DFT results

Q: What does DFT-r2SCAN give for the (0 1 1) face of Ge3O8Sn [Immm]?
A: The surface energy is 1.19 J m⁻².

Q: What does DFT-r2SCAN give for Rb2Na2Se [R-3m]?
A: The net spin moment is 0.00 μB per atom.

Task: estimate the DFT-HSE06 result for Be4HgSTe4 [R3m].
Answer: calculated Eg (direct) 1.84 eV

Task: estimate the r²SCAN+rVV10, with independent particles result for Hg3TaW2S6 (mercury tantalum tungsten sulfide) [Amm2] (gap: HSE06).
Answer: thickness giving an optical density (OD) of 3 at a wavelength of 193 nm 54 nm, n (film, λ = 193 nm) 2.04 and k_film(193 nm) 1.94

Q: What does DFT-r2SCAN give for intermetallic Li2La2Pr4Ga [Amm2] (remark: 4f moments left out; the magnetic order is undecided)?
A: The largest atomic magnetic moment is 0.23 Bohr magnetons, the saturation magnetization is 0.00 T, the magnitude of the spin polarisation of the Fermi-level density of states is 0.00 % and the energy of the lowest non-ferromagnetic order relative to the ferromagnetic state is -3 meV per magnetic atom.

Task: estimate the DFT-r2SCAN result for the (1 1 0) face of B3Ga3O13Zn4 [P-43n].
Answer: surface energy 1.40 J m⁻²

Task: estimate the DFT-HSE06 result for SrZn2Sb2 (strontium zinc antimonide) [P4/nmm].
Answer: calculated band gap 0.00 eV
As measured, SrZn2Sb2 (P-3m1) has a band gap of 0.27 eV (polycrystal, thermal gap from the Seebeck maximum).

Task: estimate the DFT-r2SCAN result for Ta3Ge2 (tantalum germanide) [P4/mbm].
Answer: ρλ product 15.4 10⁻¹⁶ Ω m², (ρλ)_min (best transport axis) 13.3 10⁻¹⁶ Ω m², ρ × λ (worst-case axis) 22.2 10⁻¹⁶ Ω m² and majority-minus-minority spin polarisation of the current 0.00 %

Q: What does Boltzmann equation in PET-MAD, on a structure that the potential relaxed and DFT didn't give for ZnBe2S3 (zinc beryllium sulfide) [Cmc2_1] (temperature: 300)?
A: The off-diagonal fraction κOD/κL at room temperature (phonon Boltzmann transport, MLFF) is 0.98 %, the 4ph share of the total scattering rate of heat-carrying phonons at room temperature (phonon BTE with an ML potential) is 4.7 %, the mean free path above which phonons carry half of the heat at room temperature (Boltzmann transport, machine-learned potential) is 259.4 nm, the κ_lat (a axis, 300 K, MLIP-BTE) is 20.10 W/m·K, the lattice thermal conductivity κb at room temperature from BTE calculations with an ML potential is 22.38 W/m·K and the c-axis lattice thermal conductivity at room temperature from the Boltzmann transport equation with a machine-learned potential is 24.14 W/m·K.

Q: What does HSE06 with spin-orbit coupling give for Hf2Ru3Sb2 (hafnium ruthenium antimonide) [R3m]?
A: The bandgap calculated using HSE06 with SOC is 1.03 eV, the energy separation between the VBM and the split-off band in HSE06 is 0.070 eV, the HSE06 spin-splitting energy ΔE at the VBM is 9 meV, the linear spin-splitting coefficient at the valence band maximum (HSE06) is 0.27 eV Å, the HSE06 Rashba fraction of the VBM spin texture is 100 % and the single-axis spin fraction at the valence band edge in HSE06 is 50 %.

Q: What does AMSET (on r²SCAN's bands) give for BeIn2S4 (beryllium indium sulfide) [Fd-3m] (wavelength: 355, thickness: 2000, diameter: 50, bias: 3, gap: HSE06, bands: semilocal)?
A: The μn (photodiode) is 100.0 cm2/V·s and the μp in the photodiode is 11.4 cm2/V·s.

Task: estimate the Boltzmann equation in r²SCAN+U, with Ba's mass set to 300 result for BaNiO2 (barium nickel oxide) [Cmcm] (temperature: 300, mass of: Ba, mass: 300.0).
Answer: κl,avg (300 K, BTE, r2SCAN+U, mass of one element modified) 6.00 W/m·K, largest eigenvalue of the κl tensor at room temperature (Peierls–Boltzmann equation, r2SCAN+U, mass of one species rescaled) 13.75 W/m·K, r2SCAN+U BTE phonon thermal conductivity κph in the direction of poorest heat conduction at room temperature, with one element's atomic mass changed 2.09 W/m·K, lattice thermal conductivity anisotropy ratio κ_max/κ_min at room temperature (BTE, r2SCAN+U, one element's mass changed) 6.59, average κL without isotope scattering at room temperature (r2SCAN+U BTE, one element's mass changed) 6.40 W/m·K and mean relative phonon linewidth at room temperature (BTE, r2SCAN+U, one element's mass changed) 1.87 %